Computed values

compound  space group  system  theory  result  experiment
tetragonal Ti3Bi4O12  -  at 5 gigapascals  PET-MAD-S 1.6 (machine-learned potential)  volume 12.1 Å³/atom  Ti3Bi4O12 (Fmmm) at ambient pressure: volume = 12.97 Å³/atom (diffraction)
Zn5MgS5Se  P3m1, no. 156  -  mTASK  mean electron effective mass 0.25 m_e  -
cubic FeBaO3  Pm-3m, no. 221  uniaxial strain ε = -2.4% along [111]  DFT (r2SCAN)  density of states within about 0.2 eV of the Fermi level 0.136 states/eV per atom; spin polarisation near the Fermi level 59.62 %; largest spin moment on one atom 3.437 μB; energy relative to the unstrained cell 6.887 meV/atom; uniaxial stress, positive in tension -7.307 GPa  -
CrNb2Ta3C6  P3m1, no. 156  -  DFT (PBEsol)  lattice constant a 3.127 Å; lattice constant c 15.00 Å; density 11.15 g/cm³; mean distance to the nearest neighbour 2.182 Å; shortest distance from C to its first shell of neighbours 2.103 Å; longest distance from C to its first shell of neighbours 2.235 Å  -
FeYO3  Imma, no. 74  -  DFT (PBEsol)  calculated band gap 0.00 eV  FeYO3 (Pnma): band gap = 2.6 eV
Nb4Ta3  R3m, no. 160  -  DFT (r2SCAN)  density 12.03 g/cm³; mean distance to the nearest neighbour 2.836 Å; lattice constant a 4.678 Å; lattice constant c 19.98 Å; mean distance from the Nb site to its first shell of neighbours 2.931 Å  -
Sc2LiNaS4  P3m1, no. 156  -  DFT (r2SCAN)  volume 19.2 Å³/atom  -
Mg2CuGaSe4  Fmm2  -  DFT (PBEsol)  volume 23.7 Å³/atom  -